Computed values

DFT (PBEsol) gives GeCO4 (space group F-43m, cubic) a total (electronic + ionic) dielectric constant of 6.6.

DFT (PBE) gives V2Se5 (space group I4/mmm, tetragonal) an atomic volume of 34.7 Å^3/atom.

DFT (PBE) predicts that delta′-Ti2N (space group I41/amd) (-1.5% biaxial strain in the (100) plane) has an electronic DOS in a window of about ±0.2 eV centered on the Fermi energy of 0.444 states/eV per atom, a strain energy of 6.672 meV per atom and an average in-plane stress (σxx + σyy)/2 (tensile > 0) of -5.587 GPa.

PBE+D3(BJ) gives CuCd2ZnO4 (space group P3m1) an electronic DOS in a window of about ±0.2 eV centered on the Fermi energy of 0.467 states/eV per atom, a degree of spin polarisation around EF of -58.04 % and a highest spin moment of any atom of 0.362 μ_B.

SevenNet-l3i5 (machine-learned potential) predicts that TiAl2NbCo8 (space group P3m1, trigonal) (remark: without LO-TO splitting) has a highest Γ-point phonon frequency of 357 cm-1.

DFT (PBEsol) predicts that Zn3SSe2 (space group I-4m2, tetragonal) (-3% strain along [001], no Poisson relaxation) has a nearest-neighbor distance averaged over all atoms of 2.363 Å, a shortest bond length from S to its first coordination sphere of 2.322 Å and a distance from sulfur to the furthest atom in its first coordination sphere of 2.322 Å.

DFT (PBEsol) gives ScLuO3 (space group R-3c, rhombohedral) a G_VRH of 49.18 GPa, an isotropic Young's modulus in the Voigt–Reuss–Hill (VRH) scheme of 132.2 GPa, an elastic stiffness c11 of 263.0 GPa, an elastic stiffness c12 of 191.9 GPa, an elastic stiffness c13 of 77.43 GPa and an elastic stiffness c33 of 156.2 GPa.

PET-MAD-S 1.6 (machine-learned potential) gives MgZn5S3Se3 (space group P3m1, trigonal) an enthalpy of formation of -1.04 eV/atom.

DFT (PBE) gives ordered Ta0.5Nb1.5Se3 (space group Pm, monoclinic) ((001) plane strained biaxially by +2%, remaining dimensions unchanged) an electronic DOS in a window of about ±0.2 eV centered on the Fermi energy of 0.530 states/eV per atom, a strain energy of 7.940 meV per atom and an average in-plane stress (σxx + σyy)/2 (tensile > 0) of 2.700 GPa.

PBE+D3(BJ) predicts that ordered TiNCl0.5Br0.5 (space group Pmm2, orthorhombic) (+0.75% equibiaxial strain in (001)) has a distance from nitrogen to the furthest atom in its first coordination sphere of 2.014 Å and an out-of-plane strain normal to (001) of -0.610 %.

SCAN gives Li2TiMoO6 (space group R3, rhombohedral) (remark: doubtful) an electron effective mass m* of 1.75 m_0.

DFT (PBEsol) predicts that Mg2CrMoO8 (space group Amm2) has a distance from oxygen to the furthest atom in its first coordination sphere of 1.792 Å.

Measurements on unstrained KTaO3 (Pm-3m) find a smallest direct gap of 4.35 eV (single crystal, spectroscopic ellipsometry). GW (G0W0 from PBE) predicts that cubic KTaO3 (-4.5% strain along [111], no Poisson relaxation) has a calculated direct band gap of 3.934 eV.

In experiments on InP (P63mc), the band gap is 1.42 eV (nanostructure, 300 K, photoluminescence). B3LYP gives wurtzite InP (space group P63mc) a calculated direct band gap of 1.790 eV.

PET-OMAD-S (machine-learned potential) gives HfW3Si8 (space group Cmmm, orthorhombic) a bulk elastic modulus of 192 GPa.

B3LYP gives Na3CuO3 (space group P42/mnm, tetragonal) (+0.75% equibiaxial strain in (110)) a calculated direct band gap of 3.035 eV.

r2SCAN+D3(BJ) gives WReS4 (space group P-6m2) a calculated bandgap of 0.00 eV.

DFT (PBEsol) gives ordered Au2PbP1.5Sb0.5 (space group Cm, monoclinic) (+2% uniaxial strain parallel to [100]) a distance from gold to the furthest atom in its first coordination sphere of 2.927 Å and a mean ε_trans of -0.608 %.

HSE06 hybrid DFT gives Pb2SnTiO6 (space group P4/mmm) a calculated direct band gap of 3.479 eV.

LDA+U predicts that MnFeF4 (space group Cmmm, orthorhombic) has a magnetic moment of 0.17 μB per atom.

r2SCAN meta-GGA predicts that ordered CdS0.75Se0.25 (space group P3m1, trigonal) has a G_VRH of 16.31 GPa, an isotropic Young's modulus in the Voigt–Reuss–Hill (VRH) scheme of 44.71 GPa, an elastic stiffness c11 of 80.86 GPa, an elastic stiffness c12 of 49.40 GPa and an elastic stiffness c13 of 42.49 GPa.

DFT-LDA predicts that AgBiSCl2 (space group Cmcm, orthorhombic) (remark: doubtful: it includes the strain energy of another functional's geometry) has an enthalpy of formation of -0.74 eV/atom.

MACE-MPA-0 (machine-learned potential) gives B3AlN2P2 (space group P3m1, trigonal) an atomic volume of 10.3 Å^3/atom.

r2SCAN meta-GGA predicts that Ti5CN4 (space group R-3m, rhombohedral) (remark: doubtful: it includes the strain energy of another functional's geometry) has an enthalpy of formation of -1.81 eV/atom.